Computed values

With DFT-HSE06, we obtain for ordered Rb0.6Na0.4Br (I4/mmm, #139) ((001) plane strained biaxially by +1.5%) a computed lowest direct bandgap of 4.918 eV. With PET-OMat-S+D3(BJ) (machine-learned potential), we obtain for ordered AlAs0.5Sb0.5 (R3m, #160) a V/N of 26 Å³ per atom. Calculations on Na2NiO2 (Immm, #71) with DFT-PBE yield a computed energy gap of 0.6 eV. Calculations on CuNbO3 (R-3, #148) with SevenNet-0 (machine-learned potential) yield a G_Hill of 12.44 GPa, an aggregate Young's modulus Y (VRH) of 34.86 GPa, an energy relative to the R-3c phase of 36.92 meV per atom and a Hill-averaged Poisson ratio of 0.401. Calculations on GaTaSe4 (P2/m) with PBE+D3(BJ) yield a V/N of 22 Å³ per atom. Calculations on KF (Fm-3m) (at 8 GPa) with DFT-PBE yield a V/N of 17 Å³ per atom. Experimentally, KF (Fm-3m) at ambient pressure has a volume of 19.11 Å³/atom (diffraction). Calculations on CsCl-type BrCs with GW (G₀W₀@PBE) yield a computed energy gap of 6.6 eV. In experiments on it, the band gap is 7.3 eV. With DFT (LDA), we obtain for CrInO3 (R3c, #161) ((11-20) plane strained biaxially by -1%) a largest single-site spin moment (m_max) of 3.005 Bohr magnetons. Experimentally, CrInO3 (Pnma) has an ordered moment of 2.5 μB (for Cr, at 1.5 K, by neutron diffraction, on a polycrystal). With PBE+U, we obtain for FeGe4Ni7O16 (P-1, #2) a V/N of 11 Å³ per atom. With DFT (LDA), we obtain for rutile O2Ti (under biaxial strain of +3% in the (110) plane, other dimensions fixed) (remark: without LO-TO splitting) a highest-frequency Γ mode without LO–TO splitting of 756 cm^-1. In experiments on unstrained O2Ti (P42/mnm), the highest zone-centre phonon is 828 cm⁻¹ (300 K, polarised Raman). Calculations on quartz-type BO4P with MACE-MPA-0 (machine-learned potential) yield a ΔEf of -2.4 eV atom⁻¹. With DFT-PBEsol, we obtain for AlIn2P2Sb (Imm2, #44) (under biaxial strain of -3% in the (001) plane, other dimensions fixed) an average nearest-neighbor distance ⟨dNN⟩ of 2.472 Å, a shortest Al nearest-neighbour distance of 2.377 Å and a longest center-to-vertex distance in the Al coordination polyhedron of 2.571 Å. With DFT-PBEsol, we obtain for Al4As3Ga2Sb3 (Cm, #8) a unit-cell parameter a of 18.14 Å, a b lattice parameter of 4.187 Å, a unit-cell edge length c of 8.384 Å, a ρ of 4.489 g/cm3, an average nearest-neighbor distance ⟨dNN⟩ of 2.510 Å and a β (conventional cell) of 103.3 °. Calculations on ordered Si0.5Ge0.5 (R-3m, #166) (under biaxial strain of -1.5% in the (11-20) plane, other dimensions fixed) with DFT (LDA) yield a lowest optical phonon frequency at Γ (imaginary shown as negative) of 73.93 cm^-1. With SevenNet-l3i5 (machine-learned potential), we obtain for AlCuGa (Fmmm, #69) (under biaxial strain of +3% in the (001) plane, other dimensions fixed) (remark: doubtful: it relaxed to a cell whose proportions differ from the given one's by over 8%) an E_strained − E_unstrained of 15.20 meV per atom and an average in-plane stress (tensile positive) of 4.877 GPa. Calculations on AgCuIn2 (P3m1, #156) with DFT (LDA) (remark: doubtful: it includes the strain energy of another functional's geometry) yield a ΔEf of 0.2 eV atom⁻¹.